We ran DFT (PBE) on fct CoPt and found that its net magnetic moment μ is 1.11 μB/atom. In experiments on it, the net moment is 1.2 μB/atom.
We ran SevenNet-l3i5+D3(BJ) (machine-learned potential) on GeSnSiN4 [Pm] and found that its compression modulus is 163 GPa.
We ran revPBE on the (100) face of tetragonal dicopper antimonide (Cu2Sb) [P4/nmm] (t_film = 4.0 Å) and found that its workfunction is 4.69 eV.
We ran DFT (PBEsol) on orthorhombic NaLiCr2F8 [Immm] and found that its density is 3.344 g/cm^3, its nearest-neighbor distance averaged over all atoms is 1.929 Å, its length of lattice vector a is 6.055 Å, its unit cell dimension b is 6.562 Å, its mean nearest-neighbour (NN) distance of lithium for a coordination number of 6 is 2.114 Å and its mean nearest-neighbour (NN) distance of sodium for a coordination number of 6 is 2.215 Å.
We ran DFT (PBE) on monoclinic La2SO6(001) [C2/c] (t_film = 16.1 Å) and found that its nearest-neighbor distance averaged over all atoms is 1.868 Å, its film thickness (nucleus to nucleus) is 14.64 Å and its minimum nearest-neighbour distance is 1.478 Å.
We ran DFT (PBE) on monoclinic Ge3Si3N8 [Cc] and found that its calculated largest spacing between adjacent energy levels near the Fermi level is 3.135 eV and its calculated energy gap between occupied and unoccupied states is 3.135 eV.
We ran r2SCAN meta-GGA on trigonal CSi3 [P3m1] and found that its E_form is 0.28 eV per atom.
When Mg4I3Br5 [Cm] is calculated with PBE0@PBE, the calculated band gap is 5.40 eV.